Calculated properties

As1 B3 P1 Sb1 in Cm was studied in DFT-r2SCAN, where its lattice parameter a equals 11.38 Å, its unit cell dimension b equals 3.426 Å and its unit-cell edge length c equals 4.865 Å.
O2 Pd1 Rb2 in Immm was studied in DFT-HSE06, where its lattice parameter a equals 3.174 Å, its unit cell dimension b equals 6.231 Å and its unit-cell edge length c equals 9.099 Å.
Within DFT-r2SCAN, a Ge dopant on an Al site in Al1 Pt2 Sr1 Ti1 in I-4m2 (1 out of 5) is found to have a lattice parameter a of 4.193 Å, a unit-cell edge length c of 11.48 Å, an avg. dopant–NN distance (4 neighbors) of 2.617 Å and a change in average atomic volume of -0.319 %.
Within DFT-HSE06, Ga2 Ge2 O7 in P21/c is found to have a lattice parameter a of 4.989 Å, a unit cell dimension b of 9.715 Å, a unit-cell edge length c of 5.614 Å, a calculated density of 4.975 g/cm^3, a mean NN distance of 1.753 Å and a β (conventional cell) of 103.3 degrees.
Within DFT-HSE06, α-calcium fluoride is found to have a lattice parameter a of 5.468 Å. When it is measured, a = 5.463 Å.
SrCuInS3 in Cmcm was studied in DFT-r2SCAN, where its lattice parameter a equals 3.885 Å, its unit cell dimension b equals 12.72 Å and its unit-cell edge length c equals 10.12 Å.
A Si dopant on a C site (next to 3 Hf, 1 Nb and 2 Ta) in C8 Hf3 Nb1 Ta4 in P2/m (1 out of 16) was studied in DFT-r2SCAN, where its lattice parameter a equals 6.484 Å, its unit cell dimension b equals 3.231 Å, its unit-cell edge length c equals 9.127 Å, its avg. dopant–NN distance (6 neighbors) equals 2.417 Å and its change in average atomic volume equals 3.157 %.
Within DFT-PBEsol, C1 Cr1 N4 Ti4 in C2/m (remark: not the ground state) is found to have a lattice parameter a of 9.809 Å, a unit cell dimension b of 2.975 Å and a unit-cell edge length c of 7.237 Å.
C3 Nb2 Ta1 in C2/m was studied in DFT-r2SCAN, where its lattice parameter a equals 5.476 Å, its unit cell dimension b equals 9.506 Å and its unit-cell edge length c equals 5.474 Å.
Within DFT-r2SCAN, Cu1 In1 O3 S1 Sr2 in P4/nmm is found to have a lattice parameter a of 4.096 Å and a unit-cell edge length c of 15.54 Å. As measured, it has a = 4.092 Å (powder XRD).
Within DFT-r2SCAN, Li substituting for Al in AlB2 in P6/mmm (1 in 24) is found to have a lattice parameter a of 2.993 Å, a unit-cell edge length c of 3.253 Å, an avg. dopant–NN distance (12 neighbors) of 2.380 Å and a change in average atomic volume of -0.482 %.
B substituting for C (site 2 of 2) in HfNb2Ti3C6 in C2/m (1 in 18) was studied in DFT-r2SCAN, where its lattice parameter a equals 5.452 Å, its unit cell dimension b equals 9.441 Å, its unit-cell edge length c equals 5.426 Å, its avg. dopant–NN distance (6 neighbors) equals 2.251 Å and its change in average atomic volume equals 0.577 %.
RuNi4Si10 in C2/m was studied in DFT-r2SCAN, where its lattice parameter a equals 6.615 Å, its unit cell dimension b equals 3.825 Å and its unit-cell edge length c equals 15.96 Å.
Within DFT-r2SCAN, a Ga dopant on a Zn site in Mg5 Zn4 in I4/mmm (1 out of 12) is found to have a lattice parameter a of 8.777 Å, a unit-cell edge length c of 4.213 Å, an avg. dopant–NN distance (12 neighbors) of 2.919 Å and a change in average atomic volume of 0.481 %.
Within DFT-r2SCAN, Ge1 Ni6 Pt1 in P-6m2 is found to have a lattice parameter a of 5.054 Å and a unit-cell edge length c of 4.167 Å.
Within DFT-r2SCAN, a Bi dopant on a Hg site (site 3 of 3) in Hg5 Se3 Te2 in Cm (1 out of 15) is found to have a lattice parameter a of 7.755 Å, a unit cell dimension b of 22.53 Å, a unit-cell edge length c of 4.558 Å, an avg. dopant–NN distance (4 neighbors) of 2.942 Å and a change in average atomic volume of 2.165 %.